Computed values

We ran PBE0@PBE on cadmium monosulfide (P6_3mc) (pressurized to 4.5 GPa) and found that its calculated min. direct gap is 2.804 eV. As measured, CdS (F-43m) at ambient pressure has a band gap of 2.5 eV.